Calculated properties

Calculations on La2ScAlO6 (P4/mmm) with B3LYP yield a calculated smallest direct gap of 4.832 eV.
Calculations on FeOCl-type titanium nitride bromide (-1.5% isotropic strain within the (001) plane) with PET-OMAD-S+D3(BJ) (machine-learned potential) yield a lowest optical phonon at the zone centre (negative if imaginary) of 68.47 cm⁻¹.
Calculations on a 2D slab of VOBr (vanadium(III) oxybromide) (both in-plane lattice constants changed by +1.5%) with hybrid DFT (HSE06) (remark: doubtful: this k-mesh is coarse for a metal) yield an electron affinity of 4.52 eV.
Calculations on GeSiO4 (P-421m) (+2.4% biaxial strain in the (001) plane, other dimensions held) with DFT (PBEsol) yield an energy relative to the unstrained cell of 14.24 meV/atom and a mean in-plane stress, positive in tension of 10.72 GPa.
With MACE-MPA-0 (machine-learned potential), we obtain for orthorhombic CoPdPAs (Pmm2) (remark: doubtful: it relaxed to a cell whose proportions differ from the given one's by over 8%) a volume of 14.9 Å³ per atom.
Calculations on orthorhombic Ba2TiPbO6 (Amm2) with SevenNet-l3i5 (machine-learned potential) yield a volume of 15.3 Å³ per atom.
With HSE06@PBE, we obtain for Tl2ZnZrS4 (C2/m) a calculated smallest direct gap of 2.003 eV.
With DFT (PBEsol), we obtain for a 2D slab of ZrAsBr (remark: doubtful) an electron affinity of 3.56 eV.
With MACE-MPA-0 (machine-learned potential), we obtain for orthorhombic Pb2ZrSnO6 (Pmm2) a volume of 14.7 Å³ per atom.
With PBE+U, we obtain for orthorhombic GdIr2B2 (Fddd) a largest spin moment on one atom of 6.940 μB.
Calculations on Mg2SnGeO6 (R3) (+0.75% shear strain between [0001] and [11-20]) with HSE06@PBE yield a calculated smallest direct gap of 4.723 eV.
With DFT (PBEsol), we obtain for orthorhombic In2AlP2As (Imm2) (-2% strain applied along the [010] axis) a longest distance from As to its first shell of neighbours of 2.619 Å and a mean transverse strain of 0.542 %.
With hybrid DFT (HSE06), we obtain for trigonal CdMg2N2 (P-3m1) a calculated band gap of 1.25 eV.
Calculations on rhombohedral ZnCdGaAl3O8 (R3m) (-1.5% isotropic strain within the (0001) plane) with DFT (PBEsol) (remark: without LO-TO splitting) yield a top optical phonon of 807 cm⁻¹.
With DFT (PBE), we obtain for hexagonal Cu2NiSe3 (P-6m2) (at 1.5 GPa) a lattice constant a of 3.970 Å, a lattice constant c of 17.21 Å, a density of 5.976 g/cm³, a mean distance to the nearest neighbour of 2.352 Å, a shortest distance from Se to its first shell of neighbours of 2.292 Å and a longest distance from Se to its first shell of neighbours of 2.468 Å.
Calculations on monoclinic MnFeAlAs (P2_1) (+2% strain applied along the [100] axis) with PET-OMat-S (machine-learned potential) yield a volume of 13.2 Å³ per atom.
Calculations on orthorhombic CaZn2Cu3 (Cmmm) with SevenNet-0 (machine-learned potential) yield a volume of 16.1 Å³ per atom.
Calculations on Fe3Co (Cmmm) (+1.6% uniaxial strain along [100]) with WC yield a calculated band gap of 0.00 eV.
With DFT (r2SCAN), we obtain for monoclinic SiGe2Sb4 (P2_1/m) an energy of formation of 0.35 eV per atom.
Calculations on L12 AuCu3 (Pm-3m) (+3% uniaxial strain along [001]) with EAM (force field) yield a volume of 13.1 Å³ per atom. When unstrained AuCu3 (Pm-3m) is measured, the volume is 13.08 Å³/atom (diffraction).
With MACE-MPA-0 (machine-learned potential), we obtain for A15 Mo3Si (Pm-3n) a volume of 14.9 Å³ per atom. In the lab, Mo3Si (Pm-3n) shows a volume of 14.64 Å³/atom (diffraction).
Calculations on monoclinic trinickel tetraselenide (+1.5% isotropic strain within the (010) plane) with BLYP yield a density of states within about 0.2 eV of the Fermi level of 0.721 states/eV per atom, an energy relative to the unstrained cell of 2.925 meV/atom and a mean in-plane stress, positive in tension of 1.384 GPa.
With DFT (PBE), we obtain for monoclinic HfPdSe4 (P2/m) (+2% isotropic strain within the (100) plane) (remark: doubtful) a density of states within about 0.2 eV of the Fermi level of 0.217 states/eV per atom.
Calculations on MnFe (Pm-3m) with DFT-LDA yield a volume of 10.3 Å³ per atom.
Calculations on trigonal Co3Cu2 (P3m1) (-2% isotropic strain within the (0001) plane) with DFT (PBE) yield a volume of 11.0 Å³ per atom.
With DFT (PBEsol), we obtain for orthorhombic platinum silicide (Pnma) (-1% strain applied along the [010] axis) a density of states within about 0.2 eV of the Fermi level of 0.239 states/eV per atom, an energy relative to the unstrained cell of 0.841 meV/atom and a uniaxial stress, positive in tension of -1.678 GPa.
With rev-vdW-DF2, we obtain for rhombohedral AuBiNH (R3m) (remark: doubtful: the gap is so narrow that the bands may be crossed or inverted) a calculated band gap of 0.04 eV.
Calculations on TiPt2Se4Te2 (C2/m) with DFT (PBEsol) yield a density of 7.843 g/cm³, a mean distance to the nearest neighbour of 2.557 Å, a lattice constant a of 6.401 Å, a lattice constant b of 10.94 Å, a lattice constant c of 6.309 Å and a β of the conventional cell of 104.8 °.
With DFT (PBEsol), we obtain for YIn2N3 (P-3m1) a mean electron mass of 0.13 electron masses.
Calculations on RbLaS2 (R-3m) (+1.6% uniaxial strain along [0001]) with DFT (PBE) yield a mean electron mass of 0.66 electron masses.
Calculations on tetragonal RuCuAg (I4mm) with DFT (PBEsol) yield an energy of formation of 0.39 eV per atom.
Calculations on Ba2TiSnO6 (P4mm) (+3% uniaxial strain along [110]) with rigid-ion Morse (force field) (remark: doubtful) yield a volume of 13.6 Å³ per atom.